At the PBEsol level, La2CuAu3Sb4 [P-4m2] shows a cell volume per atom of 24 Å³/atom.
According to HSE06, Ti3WO8 [Immm] has a cell volume per atom of 11 Å³/atom.
According to MACE-MPA-0 (machine-learned potential), Ba2HfO4 [I4/mmm] ((110) plane strained biaxially by -1%) has a cell volume per atom of 17 Å³/atom.
At the MS-B86bl level, TiPdNiGa [F-43m] shows a cell volume per atom of 14 Å³/atom.
At the r²SCAN+D3(BJ) level, SnTeS4 [P-1] ((100) plane strained biaxially by +0.5%) shows a cell volume per atom of 24 Å³/atom.
According to PBEsol, Ti3NiS6 [R-3] has a cell volume per atom of 16 Å³/atom. As measured, Ti3NiS6 (R-3) has a volume of 16.95 Å³/atom (diffraction).
According to PBEsol, Ca2TaO3 [Immm] (external pressure of 8 GPa) has a cell volume per atom of 11 Å³/atom.
According to CHGNet 0.3.0 (machine-learned potential), Mg2ZrTiO6 [R3] (-1.2% biaxial strain in the (11-20) plane) has a cell volume per atom of 11 Å³/atom.
According to r²SCAN, GaScO3 [R3m] has a cell volume per atom of 12 Å³/atom.
According to r²SCAN, Ba2Mn2O5 [P4/mmm] (remark: not the ground state) has a cell volume per atom of 14 Å³/atom.
According to HSE06+D3, C2H6Cl2SSe [P21] has a cell volume per atom of 14 Å³/atom. Experimentally, C2H6Cl2SSe (P21) has a volume of 13.97 Å³/atom (100 K, diffraction).
According to HSE06, PbMgS2 [Pmmn] has a cell volume per atom of 23 Å³/atom.